DFT results

Crystal, Space group, Case, Theory, Remark, Result, experimental value
BiSbSe2Te, R3m, +1.2% equibiaxial strain in (0001), PBE+D3(BJ), -, strain energy per atom 1.955 meV/atom; mean in-plane normal stress in the tension-positive convention 0.900 GPa, -
Mo2W2TaC5, P3m1, at 6 gigapascals, WC, -, DOS near EF (about ±0.2 eV) 0.281 states/eV per atom, -
GaCs4PCl12, R-3m, -, SevenNet-0 (machine-learned potential), doubtful: it relaxed to a cell whose proportions differ from the given one's by over 8%, heat of formation -1.43 eV per atom, -
Ga8Ru4Gd, I4/mmm, "+3% biaxial strain parallel to (001), zero out-of-plane strain", PBEsol, -, net magnetic moment μ 0.51 Bohr magnetons per atom, -
Ni4LiNaO6, P-3m1, -, PBEsol, -, DOS near EF (about ±0.4 eV) 0.460 states/eV per atom; spin polarisation of the electronic states near the Fermi level 53.00 %; maximum local spin moment 1.158 μ_B, -
SnSi5C6, P3m1, -2.4% equibiaxial strain in (0001), PET-OMat-S (machine-learned potential), -, mean atomic volume 10.9 Å^3/atom, -
CrAgSr2O4, P4/mmm, -, PET-OMat-S (machine-learned potential), not the ground state, bulk modulus B 97 GPa, -
Al2B4N5P, P3m1, -, r2SCAN+D3(BJ), -, average electron effective mass 0.23 m_0, -
ZrHfO4, Cmmm, -, PBEsol, -, mean atomic volume 12.5 Å^3/atom, -
VTe2, -, "two-dimensional structure, biaxially strained in plane by +3%", LDA, -, spin polarisation of the electronic states near the Fermi level -14.90 %; maximum local spin moment 0.324 μ_B; avg. in-plane σ2D (tension > 0) 2.167 N/m, -
RuIr, R-3m, -, PBEsol, -, "product of resistivity and electron mean free path in the ab plane 3.899 10⁻¹⁶ Ω m²; bulk resistivity × MFP, c direction 5.182 10⁻¹⁶ Ω m²", -
InLiTe2, P3m1, -, PW91, -, lowest zone-center optical phonon frequency (negative if imaginary) 28.74 cm^-1, -
WMoO6, P4/mmm, +1% equibiaxial strain in (001), HSE06@PBE, -, computed min. direct gap 1.741 eV, -
Li3AgSe2, R-3m, -, PBEsol, doubtful, reciprocal of the direction-averaged inverse hole effective mass 0.549 m_0, -
NiTaSi, F-43m, -, LAK, -, DOS near EF (about ±0.2 eV) 0.647 states/eV per atom; average Fermi velocity 4.083 10⁵ m/s, -
CuSe, Cmcm, -1.6% equibiaxial strain in (001), vdW-DF-C09, -, mean atomic volume 19.1 Å^3/atom, unstrained CuSe (P63/mmc): volume = 19.31 Å³/atom (diffraction)
Sr3P2O8, R-3m, lattice parameters set to Ba3P2O8 values, PBEsol, -, average nearest-neighbor distance 1.778 angstrom; average distance from the Sr site to its first coordination shell 2.819 angstrom, -
alumotantite (TaAlO4), -, +1% equibiaxial strain in (001), PET-MAD-S 1.6 (machine-learned potential), -, mean atomic volume 10.1 Å^3/atom, unstrained TaAlO4 (Pbcn): volume = 10.06 Å³/atom (diffraction)
NbP, I41md, "+3% biaxial strain parallel to (001), zero out-of-plane strain", PBE, -, average nearest-neighbor distance 2.583 angstrom; shortest P–X distance (X in the first shell) 2.583 angstrom; maximum first-shell bond length around phosphorus 2.607 angstrom, -
MnTlCs2F6, Fm-3m, -, LDA, -, net magnetic moment μ 0.40 Bohr magnetons per atom, -
SrFeNSe2, P4/mmm, -, PBEsol, -, net magnetic moment μ 0.27 Bohr magnetons per atom, -
HfSnO2S, P4/mmm, at 4 gigapascals, HSE06@PBE, -, computed min. direct gap 1.163 eV, -
CoMgF4, Cmmm, -, PBE, -, maximum local spin moment 2.635 μ_B, -
BiSbCl, Cm, -, PBE+D3(BJ), -, a-axis lattice constant 18.56 angstrom; lattice parameter b 4.225 angstrom; unit cell dimension c 12.18 angstrom; crystal density 6.635 g/cc; average nearest-neighbor distance 2.716 angstrom; β angle of the conventional unit cell 129.9 degrees, -
Zn3S2Se, Imm2, -3% equibiaxial strain in (010), PBE0@PBE, -, computed min. direct gap 3.615 eV, -
GaAl3Sb2As2, Pm, +2% uniaxial strain along [010], PET-OMat-S (machine-learned potential), -, strain energy per atom 2.563 meV/atom; axial stress under uniaxial loading (tensile positive) 1.542 GPa, -
La2NCl3, Ibam, +0.5% equibiaxial strain in (001), HSE06@PBE, -, computed VBM–CBM gap 4.75 eV, -
antifluorite Li2Te, Fm-3m, -, r2SCAN, -, average electron effective mass 0.35 m_0, -
Pt3B, Pnma, lattice parameters set to Ni3B values, r2SCAN, -, average nearest-neighbor distance 1.990 angstrom; average Pt-site bond length (2 nearest neighbors) 2.003 angstrom, -
Ga2AlIn3Se6, -, "two-dimensional structure, biaxially strained in plane by +1.2%", PBEsol, doubtful, conduction band minimum below the vacuum level 4.54 eV, -
B2 AlIr, Pm-3m, -, CHGNet 0.3.0 (machine-learned potential), -, polycrystalline longitudinal elastic wave velocity vl 4.773 km/s; polycrystalline transverse sound velocity 2.104 km/s; Debye temperature from elastic wave velocities 295.3 K, -
Ti2Se3S3, -, "sheet, on the lattice of Hf2Se3S3", r2SCANh, "doubtful: the step to a band edge, which was taken from another method's bands, may not hold here", IP 5.89 eV, -